First-principles data

crystal & symmetry & theory & result & experiment \\
\hline
MoSrSbO6 & P-31c, #163 & r²SCAN+U & mean Mo spin moment together with the spin it induces in its surroundings 1 μB & - \\
MoMgTeO6 & P21212, #18 & r²SCAN+rVV10 shifted to the HSE06 gap & photon energy at which the direct absorption coefficient reaches 1 μm⁻¹ 4.29 eV; calculated optical absorption onset relative to Eg 0.10 eV; photon energy at which the direct absorption coefficient reaches 10 μm⁻¹ 4.39 eV; linear absorption coefficient (direct transitions, 589 nm) 0.00 per μm; theoretical maximum power conversion efficiency of a 0.5 μm thick solar cell from direct absorption 0.0 % & - \\
MgCo4P8O28 & P1, #1 & HSE06 & magnitude of the largest Co magnetic moment within atomic spheres 3.14 μB; magnitude of the largest O magnetic moment within atomic spheres 0.12 μB & - \\
Y6As3TeS2 & C2/m, #12 & r2SCAN & Fermi-level DOS projected onto Y 4d orbitals (per eV per Y atom) 0.55; Fermi-level DOS projected onto As 4s orbitals (per eV per As atom) 0.004; Fermi-level DOS projected onto As 4p orbitals (per eV per As atom) 0.073; Fermi-level DOS projected onto Te 5s orbitals (per eV per Te atom) 0.004; Fermi-level DOS projected onto Te 5p orbitals (per eV per Te atom) 0.090; Fermi-level DOS projected onto S 3p orbitals (per eV per S atom) 0.064 & - \\
Au2Ni6NS & R-3m, #166 & r2SCAN & density of states at the Fermi level 0.71 per eV per atom & - \\
Zn2Rh3Ge & P-3m1, #164 & r2SCAN & electron occupation of the 4d subshell per rhodium atom 8.6; centre of gravity of the occupied Rh 4d states with respect to the Fermi energy -2.66 eV; electron occupation of the 3d subshell per zinc atom 10; centre of gravity of the occupied Zn 3d states with respect to the Fermi energy -7.33 eV; electron occupation of the 4s subshell per germanium atom 1.4; centre of gravity of the occupied Ge 4s states with respect to the Fermi energy -9.97 eV & - \\
C15 Fe2Hf & - & r2SCAN & single-crystal elastic constant C11 261 GPa; single-crystal elastic constant C12 101 GPa; single-crystal elastic constant C44 109 GPa & - \\
NiNb2Te2Se4 & C2/m, #12 & r²SCAN+rVV10 & average interband contribution to Im(ε) in the 800–2500 nm range 9.6 & - \\
Ta3Sc2Ge4 & P21/c, #14 & r2SCAN & cell volume per atom 17.4 A^3/atom & - \\
RuRh5Pt6 & Immm & r2SCAN & electron occupation of the 4d subshell per ruthenium atom 7.1; centre of gravity of the occupied Ru 4d states with respect to the Fermi energy -3.08 eV; electron occupation of the 4d subshell per rhodium atom 8.2; centre of gravity of the occupied Rh 4d states with respect to the Fermi energy -2.84 eV; electron occupation of the 5d subshell per platinum atom 8.8; centre of gravity of the occupied Pt 5d states with respect to the Fermi energy -3.94 eV & - \\
Ti3Zn2O8 & R-3m, #166 & r²SCAN shifted to the HSE06 gap & n(0) 2.22; high-frequency dielectric constant 4.92; real refractive index (589 nm) 2.30; long-wavelength refractive-index anisotropy 0.238; birefringence Δn at 589 nm 0.268; constringence 19 & - \\
FeYBC & P4/nmm, #129 & r2SCAN & volume magnetization μ0M 0.50 T; spin polarization P at the Fermi energy -39 % & - \\
Ga2InLa2 & C2/m, #12 & r2SCAN & electron occupation of the 5d subshell per lanthanum atom 2.1; centre of gravity of the occupied La 5d states with respect to the Fermi energy -1.77 eV; electron occupation of the 4f subshell per lanthanum atom 0.1; centre of gravity of the occupied La 4f states with respect to the Fermi energy -1.32 eV; electron occupation of the 5s subshell per indium atom 1.0; centre of gravity of the occupied In 5s states with respect to the Fermi energy -6.03 eV & - \\
Ru6TaZr5 & Immm, #71 & r2SCAN & main component Vzz of the EFG tensor at Ta 2.03 ×10²¹ V/m²; ηQ(Ta) 0.03; unsigned quadrupole coupling constant (QCC) of Ta 155 MHz; highest Ta NQR frequency 33.3 MHz & - \\
CoGd4At5 & P-1, #2 & HSE06 & calculated smallest direct gap 0.27 eV & - \\
Li3AlMo2O14As2 & P-1, #2 & r2SCAN & cell volume per atom 11.1 A^3/atom & volume 11.31 Å³/atom (298 K, diffraction) \\
GaZn3Sc6 & P21/m, #11 & r2SCAN & heat of formation -0.36 eV per atom & - \\
InRhY & Pnma, #62 & r2SCAN & heat of formation -0.84 eV per atom & - \\
OsTl3K3O8 & C2/m, #12 & r2SCAN & b-axis electron effective mass 0.77 mₑ; effective mass of electrons along the crystallographic c axis 3.2 mₑ; conduction-band effective mass along the bc-plane normal 35 mₑ & - \\
Ba8Al10O41B12 & P-1, #2 & r2SCAN & single-crystal elastic constant C11 150 GPa; single-crystal elastic constant C12 46.5 GPa; single-crystal elastic constant C13 45.1 GPa; single-crystal elastic constant C22 131 GPa; single-crystal elastic constant C23 49.3 GPa; single-crystal elastic constant C33 110 GPa & - \\
SrPtSb2 & Cmcm & r²SCAN+rVV10 & mean Bader effective charge QB of Sr 1.44 e; mean Bader effective charge QB of Pt -1.13 e; mean Bader effective charge QB of Sb -0.15 e & - \\
CsSrMn2Br8 & P-3 & r²SCAN+U+rVV10 & calculated Eg 0.00 eV & - \\
ScBa2HO3 & I4mm, #107 & r2SCAN & energy above hull (E_hull) 12 meV/atom; cohesive energy per atom 5.50 eV per atom; density 5.22 g cm⁻³ & - \\
Sn2AuMgBa & I-4m2, #119 & r2SCAN & interband ε2 at 3 eV 14; interband ε2 at 5 eV 5.8 & - \\